Calculated properties

Bi2ZnB2O7 [Pba2] was studied in optB86b-vdW, where its elastic constant C33 equals 172 GPa, its elastic constant C44 equals 56.0 GPa and its elastic constant C66 equals 45.0 GPa.

ErVO4 [I41/amd] was studied in r2SCANh, where its lattice constant a equals 7.043 Å and its lattice constant c equals 6.218 Å. Measurements on it find a = 7.06, c = 6.24 Å (ZrSiO4 type).

Within r2SCAN+D4, Pd2In3 [P-3m1, #164] is found to have a lattice constant a of 4.546 Å and a lattice constant c of 5.522 Å. As measured, Pd2In3 (P-3m1) has a = 4.537, c = 5.508 Å.

Within OFR2, AuI [P4_2/ncm, #138] is found to have a volume of 32.0 Å³/atom. Experiment gives it a volume of 32.48 Å³/atom (diffraction).

ZrSe3 [P2_1/m, #11] was studied in HSEsol, where its formation energy equals -1.26 eV/atom.

zinc blende GaP (using the r²SCAN-relaxed structure) was studied in HISS, where its calculated band gap equals 2.54 eV. In experiments on it, the band gap is 2.24 eV (p-type).

rock salt BaS [Fm-3m, #225] was studied in PBE0, where its electronic permittivity equals 4.24. Measurements on it find an electronic permittivity of 4.64 (rock-salt).

portlandite (Ca(OH)2) was studied in DFT-PBE, where its formation energy equals -1.89 eV/atom. Experimentally, it has a formation enthalpy of -985.2 kJ/mol, or -2.042 eV/atom (portlandite, 298.15 K).

SrAuSi3 [I4mm, #107] was studied in DFT-PBEsol, where its formation energy equals -0.45 eV/atom.

Within BLYP, C14 NbMn2 is found to have a formation energy of -0.12 eV/atom. In the lab, it shows a formation enthalpy of -45.04 kJ/mol, or -0.1556 eV/atom (C14 Laves, MgZn2-type, 298 K, drop isoperibolic calorimetry in Ni bath).

CaF2 [Fm-3m] was studied in DFT (LDA), where its longitudinal speed of sound equals 6.92 km/s, its transverse speed of sound equals 3.71 km/s and its Debye temperature equals 528 K. Experimentally, it has a longitudinal speed of sound of 6.674 km/s (fluorite, 295.5 K, Hill average of single-crystal constants, pulse ultrasonic), a transverse speed of sound of 3.659 km/s (fluorite, 298 K, Hill average of single-crystal constants, pulse ultrasonic) and a Debye temperature of 508 K (calorimetric, low-temperature heat capacity).

Pd2ZrIn [Fm-3m] was studied in PET-OMat (a learned potential that was trained on PBE), at its own relaxed structure and not DFT's, where its formation energy equals -0.70 eV/atom.

L12 FePt3 [Pm-3m, #221] was studied in r2SCANh, where its lattice constant a equals 3.887 Å. Experiment gives it a = 3.9 Å (cP4).

Within HSE06+D3, scheelite-type NaIO4 [I41/a] is found to have a static dielectric constant of 7.9. Experiment gives it a static permittivity of 6.3 (scheelite structure, polycrystal, 298 K).

Within PBE0, monoclinic Ag3VO4 (using the r²SCAN-relaxed structure) is found to have a calculated least direct gap of 3.18 eV.

Within PET-OMat (a learned potential that was trained on PBE), at its own relaxed structure and not DFT's, pyrite-type RuS2 [Pa-3, #205] is found to have a volume of 15.0 Å³/atom. Experiment gives it a volume of 14.72 Å³/atom (diffraction).

α-WB [I4_1/amd, #141] was studied in r2SCAN+D3, where its volume equals 10.2 Å³/atom. In the lab, WB (I41/amd) shows a volume of 10.27 Å³/atom (diffraction).

Within revTPSS, mullite-type Bi2Ga4O9 is found to have a volume of 13.2 Å³/atom. When it is measured, the volume is 11.97 Å³/atom (293 K, diffraction).

ferroelectric LiNbO3 [R3c] was studied in DFT-r2SCAN (remark: of the electrons alone, at long wavelengths), where its refractive index equals 2.21 and its birefringence equals 0.0575. In the lab, LiNbO3 (R3c) shows a refractive index of 2.21 (at 1550 nm) and a size of the birefringence of 0.09 (single crystal, at 589 nm).

Within LAK, In2Te3 [Imm2, #44] is found to have a formation energy of -0.49 eV/atom. In the lab, In2Te3 (F-43m) shows a formation enthalpy of -47.4 kcal/mol, or -0.411 eV/atom (298 K, combustion calorimetry).

Within revPBE+D3, tetragonal USi2 is found to have a spin moment of U of 1.46 μB.

SrGeO3 [Pm-3m, #221] (using the r²SCAN-relaxed structure) was studied in AFQMC, under hydrostatic pressure (remark: in a supercell of 10 atoms, carried to the infinite crystal by the RPA), where its bulk modulus equals 205 GPa. Experiment gives it a bulk modulus of 194 GPa (powder X-ray diffraction in a diamond anvil cell).

Within r2SCAN+rVV10, CsNbB2O6 [Pmn21] is found to have a volume of 14.5 Å³/atom. As measured, it has a volume of 14.58 Å³/atom (diffraction).

Within DFT-PBEsol, alpha-Cs3Sb2Cl9 [P321, #150] is found to have a formation energy of -1.48 eV/atom.